Q: What does r²SCAN give for CoCu2Li (P-6m2, no. 187)?
A: The density ρ is 6.89 g/cm3, the cohesive energy Ec is 3.42 eV per atom and the electronic DOS g(EF) is 0.535 per eV per atom.

Task: estimate the r²SCAN+rVV10 result for the (103) surface of BiInSe2 (P4/mmm).
Answer: γ_surf 0.3 J/m²

Q: What does HSE give for Hf2ON2 (P-3c1)?
A: The theoretical minimum direct band gap is 3.75 eV, the bandgap calculated with spin–orbit coupling (SOC) is 3.62 eV, the density ρ is 10.60 g/cm3 and the energy above the convex hull of competing phases is 101 meV per atom.

Task: estimate the r²SCAN result for Bi2CsRb (P2_1, no. 4).
Answer: cell volume per atom 50 Å3/atom

Task: estimate the r²SCAN result for the (010) surface of CGaNb3 (Cmcm, no. 63).
Answer: electron work function 4.6 eV

Task: estimate the phonons alone in r²SCAN, at 300 K result for As2Sn3 (R-3m, no. 166).
Answer: r2SCAN electron mean free path at 300 K 7.9 nm

Q: What does phonons alone in r²SCAN, at 300 K give for 211 MAX phase AlCZr2 (spin-orbit: if heavy)?
A: The phonon-limited electrical resistivity at 300 K (r2SCAN, including any spin-orbit correction) is 23.47 micro-ohm cm and the electron λ_mfp (300 K, r2SCAN, any SOC correction applied) is 8.5 nm.

Task: estimate the r²SCAN result for CNNb2 (P6_3/mmc, no. 194).
Answer: net spin moment 0.0 Bohr magnetons per atom

Q: What does r²SCAN give for IrNi5 (C2/m, no. 12)?
A: The density ρ is 11.90 g/cm3, the energy above the convex hull of competing phases is 15 meV per atom, the cohesive energy Ec is 5.06 eV per atom and the electronic DOS g(EF) is 1.11 per eV per atom.

Task: estimate the r²SCAN, with independent particles result for BiMg3N (P6_3/mmc, no. 194).
Answer: film k at 365 nm 2.61 and film refractive index at 365 nm 3.42

Q: What does r²SCAN's bands fitted to HSE06's (with spin-orbit coupling) give for As2MgSe2Te2 (R-3m, no. 166)?
A: The band gap used in the calculation (HSE06 with spin-orbit coupling) is 0.64 eV.

Task: estimate the r²SCAN+rVV10 result for the (132) surface of Cd5Li6Sb4Sn (I-4, no. 82).
Answer: γ_surf 0.6 J/m²

Task: estimate the r²SCAN result for ThNF (R-3m).
Answer: density ρ 9.34 g/cm3, energy above the convex hull of competing phases -121 meV per atom and cohesive energy Ec 7.00 eV per atom

Q: What does PBE0 give for CsSbO3 (C2/m)?
A: The cell volume per atom is 18 Å3/atom.

Task: estimate the r²SCAN result for Dy6O12TiZn (Cm, no. 8) (remark: 4f moments left out).
Answer: net spin moment 0.0 Bohr magnetons per atom

Task: estimate the PET-OMat, anharmonic (SCPH), on a structure that the potential relaxed and DFT didn't result for Au3CuTi (Cm, no. 8) (temperature: 300).
Answer: static ω_min in the supercell (SCPH, ML potential, T = 300 K) 29 1/cm, static ω of the softest cell-doubling phonon (T = 300 K, SCPH, ML potential) 49 1/cm, anharmonicity measure σ including zero-point motion at 300 K from SCPH with a machine-learned potential 0.23, vibrational free energy F_vib at T = 300 K (SCPH, ML potential) -45.6 meV per atom, onset temperature of phonon stability (SCPH, ML potential) 0.0 K and lattice anharmonicity σ at 300 K (SCPH with a machine-learned force field, zero-point effects omitted) 0.23

Task: estimate the r²SCAN+U result for Cu2O5Pb4 (C2/c, no. 15).
Answer: E_f -1.1 eV per atom

Q: What does r²SCAN give for Rh2VO6 (P42/mnm)?
A: The E_f is -1.5 eV per atom.

Task: estimate the strained cells' stresses (r²SCAN+rVV10) result for Ag3CuSi2Te6 (P-1, no. 2).
Answer: P-wave modulus M as provided to AMSET 60 GPa

Task: estimate the r²SCAN result for the (0001) surface of AlDy2Ir3 (R-3m, no. 166).
Answer: electron work function 3.1 eV

Q: What does r²SCAN give for BeSe (P6_3/mmc, no. 194)?
A: The shear modulus of elasticity is 21 GPa and the Young's modulus of elasticity is 60 GPa.

Task: estimate the r²SCAN result for Al4Ho3Sc2 (P6_3/mcm, no. 193).
Answer: B0 66 GPa

Task: estimate the r²SCAN result for dmitryivanovite (Al2CaO4).
Answer: B0 90 GPa

Experiment gives O7P2Sn (Pa-3) a volume of 14.04 Å³/atom (diffraction).
Q: What does HSE give for O7P2Sn (P2_1/c, no. 14)?
A: The cell volume per atom is 14 Å3/atom.